DFT results

Within PET-MAD-S 1.6 (machine-learned potential), Rb2Ge2H5Br [P4/mmm] is found to have a volume of 18 Å³/atom.
Within CHGNet 0.3.0 (machine-learned potential), Be3VO4 [Pm-3m] is found to have a volume of 8 Å³/atom.
In the lab, unstrained NbOI2 (C2) shows a highest zone-centre phonon of 612 cm⁻¹ (Raman). Within PBE+D3(BJ), NbOI2 [C2] (-1% uniaxial strain parallel to [001]) (remark: without LO-TO splitting) is found to have a top zone-centre optical mode of 423 cm-1.
CuCoP [P-62m] was studied in PBE, where its calculated band gap Eg equals 0.0 eV.
ZnGeN2 [P-6m2] was studied in r²SCAN+rVV10 (remark: doubtful), where its average DOS within approximately ±0.2 eV of the Fermi level equals 0.314 states/eV per atom.
Ba4BiSb [I4mm] (-3% (001) biaxial strain, out-of-plane dimension fixed) was studied in r²SCAN, where its average nearest-neighbor distance equals 3.566 Å, its shortest Sb–X distance (X in the first shell) equals 3.537 Å and its distance from Sb to its farthest first-shell neighbor equals 3.723 Å.
Within r²SCAN, NaBa3N [P63/mmc] (strained +4.5% in shear between [0001] and [1-100]) (remark: doubtful: the cell may not be fully relaxed) is found to have a shortest Na–X distance (X in the first shell) of 4.271 Å and a distance from Na to its farthest first-shell neighbor of 4.612 Å.
Cu6GaBi [P-6m2] (-1% biaxial strain in the (0001) plane) was studied in RPBE, where its average DOS within approximately ±0.2 eV of the Fermi level equals 0.309 states/eV per atom.
Cd2Zn3S5 [R3m] ((0001) plane strained biaxially by +2.4%) was studied in PET-OMAD-S (machine-learned potential), where its strain energy equals 8.692 meV per atom and its half-trace of the in-plane stress tensor (compression negative) equals 2.670 GPa.
wurtzite ZnTe [P63mc] was studied in PBE, where its elastic stiffness constant C33 equals 87.86 GPa and its elastic stiffness constant C44 equals 18.47 GPa.
MgZnO2 [Cm] (+4.5% uniaxial strain parallel to [010]) was studied in rigid-ion Morse (force field), where its volume equals 12 Å³/atom.
Within PBEsol, TiSi3O8 [R-3m] (-2.25% (11-20) biaxial strain, out-of-plane dimension fixed) is found to have a calculated band gap Eg of 4.2 eV.
Within GFN1-xTB (tight binding), InGa2N3 [Cm] (-2% biaxial strain in the (001) plane) is found to have a volume of 14 Å³/atom.
A15 Ta3Ge [Pm-3n] was studied in MACE-MPA-0 (machine-learned potential), where its volume equals 17 Å³/atom.
Within optB88-vdW, PtBi [Pm-3m] is found to have an E_f of 0.1 eV per atom.
Experiment gives unstrained Lu2Si2O7 (C2/m) a volume of 12.51 Å³/atom (293 K, diffraction). Lu2Si2O7 [C2/m] ((001) plane strained biaxially by +1%) was studied in optB88-vdW, where its volume equals 13 Å³/atom.
FeAl [Pm-3m] ((110) plane strained biaxially by -2%) was studied in PBE, where its total magnetic moment per atom equals 0.3 Bohr magnetons per atom.
Within PBE, Cd2HgZnSe4 [P3m1] is found to have a bulk modulus B of 46 GPa.
Zn2SeTe [R3m] (+3% uniaxial strain parallel to [0001]) was studied in SevenNet-0 (machine-learned potential), where its volume equals 27 Å³/atom.
Within r²SCAN+SOC, a two-dimensional (2D) nanosheet of HfSe2 (in-plane strain: +0.5%, biaxial) is found to have a strain energy of 0.701 meV per atom and an average in-plane stress σ2D (+ tensile, − compressive) of 0.574 N/m.
hexagonal MnCoGe [P63/mmc] ((0001) plane strained biaxially by +2.4%) was studied in PBE, where its lattice strain perpendicular to the (0001) planes equals -1.175 %.
Within PBE, Ca2AgIn [Amm2] is found to have an E_f of -0.4 eV per atom.
Within PBE+D4, CaCdCl4 [P2/m] (remark: without LO-TO splitting) is found to have a top zone-centre optical mode of 264 cm-1.
Within PBE, TaMoN2 [P63/mmc] (+0.75% biaxial strain in the (10-10) plane) is found to have an average DOS within approximately ±0.2 eV of the Fermi level of 0.279 states/eV per atom, a strain energy of 2.674 meV per atom and a half-trace of the in-plane stress tensor (compression negative) of 5.587 GPa.